In the lab, Al4C3 (R-3m) shows a volume of 11.42 Å³/atom (diffraction). PET-OMat-S (machine-learned potential) gives rhombohedral aluminum carbide [R3̄m, No. 166] a volume of 11.7 Å^3/atom.
r2SCAN predicts that NbAlHf₂N₄ [I4̄m2, No. 119] has an electronic DOS in a window of about ±0.2 eV centered on the Fermi energy of 0.219 states/eV per atom.